cubic AlTlO2 in Fd-3m by r²SCAN → cell volume per atom 16.0 Å³ per atom [lab value: AlTlO2 (R-3m): volume 14.90 Å³/atom (diffraction)]
hexagonal Pt6Ca2Si3 in P-62m by r²SCAN → shear modulus μ 47.2 GPa, elastic modulus 128 GPa
ZnSn(BO3)2 in R-3 by AFQMC on cohesion (with the RPA's size correction) → E_coh (AFQMC) 5.59 eV per atom, correlation fraction of the cohesive energy (E_coh^corr/E_coh) 32.5 %
Ga2Zr5N3 in R-3m by r²SCAN → shear modulus μ 107 GPa, elastic modulus 266 GPa
rhombohedral ordered CdTe0.8Se0.2 in R3m, (11-26) face by r2SCAN+rVV10 → specific surface energy 0.52 J/m²
Fe5Co4 in I4/mmm, (301) surface by r²SCAN → specific surface energy 2.64 J/m²
Sr2PbO4-type Mn2GeO4 by r2SCAN+U → mass per unit volume 5.66 g/cc, decomposition energy (negative if stable) 17 meV atom⁻¹ [lab value: density 5.69 g/cm³ (δ, Sr2PbO4 type, powder, X-ray density)]
monoclinic Bi6TiO16P2 in C2 by HSE06 → cell volume per atom 14.1 Å³ per atom
monoclinic RuCa3O6 in P21/c by r²SCAN (remark: the magnetic order is undecided) → magnetization M 0.20 μB per atom
monoclinic V3Se4 in C2/m by r2SCAN+rVV10 → largest local moment 1.97 μB, magnetisation μ_0M 0.00 T, abs(P(E_F)) 0.00 %, E(lowest non-FM order) − E(FM) -60 meV per magnetic atom
anti-La2O3-type Mg3N2 by r²SCAN → cell volume per atom 11.4 Å³ per atom
tetragonal AlNaTe2 in I4/mcm by AFQMC on cohesion (with the RPA's size correction) → E_coh (AFQMC) 3.20 eV per atom, correlation fraction of the cohesive energy (E_coh^corr/E_coh) 40.6 %
monoclinic C4H2O2SCl2 in C2/c by r2SCAN+rVV10 → magnetization M 0.00 μB per atom
SrPdSn3 in I4mm by r²SCAN → shear modulus μ 20 GPa, elastic modulus 53.7 GPa
monoclinic V6Li2O13 in C2/m by r²SCAN → largest local moment 1.10 μB, magnetisation μ_0M 0.30 T, abs(P(E_F)) 100 %, E(lowest non-FM order) − E(FM) 5 meV per magnetic atom
orthorhombic BaGe6N8 in Imm2 by r²SCAN → shear modulus μ 79 GPa, elastic modulus 197 GPa